According to DFT-LDA, GeO6Sc2Zn (R3, #146) has a calculated lowest direct band-gap energy E_dir of 3.457 eV.
At the HSE06 hybrid DFT level, RbLuS2 (P63/mmc) shows a V/N of 26.5 Å³/atom. Experiment gives RbLuS2 (R-3m) a volume of 26.25 Å³/atom (293 K, diffraction).
According to DFT (PBEsol), GaIn3NSb3 (R3m, #160) has a B0 of 50 GPa.
According to DD-PBE0, InLiPtZr (F-43m, #216) has a calculated energy band gap of 1.30 eV.
At the DFT-LDA level, B2 CoZr (remark: not the ground state) shows an electronic DOS in a window of about ±0.2 eV centered on the Fermi energy of 1.070 states/eV per atom, an avg. Fermi velocity vF of 4.261 10⁵ m/s and a maximum local spin moment of 0.001 μ_B.
At the r²SCAN+SOC level, CsZnBiF6 (P312) shows a formation energy of -2.59 eV/atom.
According to DFT (PBEsol), OSb2Sr4 (I4mm, #107) (lattice fixed to that of Sr4Bi2O) (remark: without LO-TO splitting) has a highest optical phonon frequency at Γ of 270 cm-1.
At the HSE06 hybrid DFT level, KPo2Sc (P63/mmc, #194) shows a formation energy of -1.21 eV/atom.
At the r2SCAN meta-GGA level, V7W (I4/mmm, #139) shows a softest optical mode frequency at q = 0 (negative if unstable) of 135.5 cm-1.
At the r2SCAN meta-GGA level, CuAg3In2 (P1) shows a mean Cu–neighbor distance (12 nearest neighbors) of 2.931 angstrom.
According to r²SCAN+rVV10, Ge6SSeTe4 (P3m1) (-3% biaxial strain in the (0001) plane) (remark: without LO-TO splitting) has a highest optical phonon frequency at Γ of 249 cm-1.
At the HSE06 hybrid DFT level, GeS5Sr4 (I4, #79) (at 2 gigapascals) shows a calculated energy band gap of 3.05 eV.
At the r2SCAN meta-GGA level, Al2GaInSb4 (P-4m2, #115) shows an orientationally averaged effective hole mass (harmonic average) of 0.129 m0.
According to DFT (PBEsol), Ba2O6SnTa (Fm-3m, #225) has a B0 of 141 GPa.
At the r2SCAN meta-GGA level, Pd3Pt2 (I4/mmm, #139) shows a softest optical mode frequency at q = 0 (negative if unstable) of 64.25 cm-1.
According to MS2, Al3Ni2 (P63/mmc, #194) has a formation energy of -0.29 eV/atom. Experimentally, Al3Ni2 (hexagonal, P-3m1) has a formation enthalpy of -282.4 kJ/mol, or -0.5854 eV/atom (298 K).
At the N12 level, CdHgZn5Te7 (R3m) (remark: doubtful: it includes the strain energy of another functional's geometry) shows a formation energy of -0.34 eV/atom.
At the OFR2 level, GaN2Y (P2/m, #10) shows a CBM effective mass of 0.14 m0.
At the r2SCAN meta-GGA level, FeMnNb4Ta4 (Cmmm, #65) (remark: doubtful: the cells may be in different spin or electronic states, so their differences needn't come from the stated change) shows a mixing enthalpy with respect to I4/mmm Ta2Nb2Mn and I4/mmm Ta2Nb2Fe of 20.98 meV per atom.
At the r2SCAN meta-GGA level, HfN4Ti2Zr (Pmm2, #25) shows an electronic DOS in a window of about ±0.2 eV centered on the Fermi energy of 0.275 states/eV per atom.
At the r²SCAN+SOC level, Cu4Pd (I4/m, #87) (uniaxial [001] strain of +1.5%) shows a calculated energy band gap of 0.00 eV.
According to HISS, Heusler AlCu2Ti (uniaxial [110] strain of +3%) has a calculated energy band gap of 0.00 eV.
According to MACE-MPA-0 (machine-learned potential), BaCd2O2S2Sr (P3m1, #156) has a shear modulus (VRH average) of 19.01 GPa, an E_Hill of 50.55 GPa, an elastic stiffness constant C11 of 77.38 GPa, an elastic stiffness constant C12 of 38.00 GPa, an elastic stiffness constant C13 of 35.79 GPa and an elastic stiffness constant C33 of 70.85 GPa.
At the r2SCAN meta-GGA level, Sc4Y (I4/mmm, #139) (remark: without LO-TO splitting) shows a highest optical phonon frequency at Γ of 198 cm-1.
According to PBEsol0, CaGeSr (F-43m, #216) has a shear modulus (VRH average) of 22.44 GPa, an E_Hill of 54.46 GPa, an elastic stiffness constant C11 of 77.29 GPa, an elastic stiffness constant C12 of 8.84 GPa, an elastic stiffness constant C44 of 16.81 GPa and a νH of 0.213.
At the BLYP level, PtNiAl2 (Fm-3m) shows a calculated energy band gap of 0.00 eV.
According to DFT (PBEsol), AgAu5Sn2 (I4/mmm) (remark: without LO-TO splitting) has a highest optical phonon frequency at Γ of 143 cm-1.
At the r²SCAN+D3(BJ) level, CrIrTe (Cmcm, #63) (remark: without LO-TO splitting) shows a highest optical phonon frequency at Γ of 350 cm-1.
At the r2SCAN meta-GGA level, Co3CuMo2 (R-3m, #166) shows a magnetization M of 1.13 μB/atom.
At the rMS-RPBEl level, Ba4SSe3 (Pmmm) shows a V/N of 36.8 Å³/atom.
At the r2SCAN meta-GGA level, Rb2TiCl4Br2 (I4/mmm) shows a softest optical mode frequency at q = 0 (negative if unstable) of 24.06 cm-1.
At the PET-OMAD-S (machine-learned potential) level, Lu2Tl2SSe3 (P3m1) (remark: without LO-TO splitting) shows a highest optical phonon frequency at Γ of 231 cm-1.